DFT results

CdCo4Fe2Si (R-3m, No. 166) | PBEsol | V/N 11.6 Å³ per atom
CCdO3 (Pnma, No. 62) | PET-OMat-S (machine-learned potential) | V/N 11.4 Å³ per atom [experimental value: CCdO3 (R-3c): volume = 11.39 Å³/atom (diffraction)]
O2SnZn (Pm, No. 6) | PBE | V/N 16.1 Å³ per atom
Hg2MgSe6Zn3 (P1, No. 1), 50% unlike-species pairs, P1 ordering | PBE | V/N 26.8 Å³ per atom
Cu3ScSe3 (R-3, No. 148), under 5 GPa pressure | r2SCAN | V/N 17.4 Å³ per atom
O2Ti-II, -0.5% biaxial strain parallel to (001) | PET-OMAD-S (machine-learned potential) | V/N 10.1 Å³ per atom [experimental value: unstrained O2Ti (P42/mnm): volume = 10.39 Å³/atom (diffraction)]
CuSi2Zr (P4/nmm, No. 129) | PET-MAD-S 1.6 (machine-learned potential) | V/N 15.5 Å³ per atom
Al5As3InP3 (Cm, No. 8) | PET-MAD-S 1.6 (machine-learned potential) | V/N 22.5 Å³ per atom
Fe3Y (R-3m, No. 166), -0.8% biaxial strain parallel to (0001) | PBE | V/N 15.0 Å³ per atom
CaV2As2 (P-3m1), +1.5% biaxial strain in the (0001) plane | LDA | V/N 18.8 Å³ per atom
Cu2InAlO4 (C2/m) | PBE+U | V/N 12.4 Å³ per atom
O2Si (Ima2, No. 46) | PET-MAD-S 1.6 (machine-learned potential) | V/N 17.8 Å³ per atom [experimental value: O2Si (P3221): volume = 12.55 Å³/atom (diffraction)]